First-principles data

HSE06+D3 run on 3R-CuFeO2 finished: spin contribution to the Fe magnetic moment = 4.04 μ_B; vs measured: ordered moment 4.4 μB (for Fe, by neutron diffraction)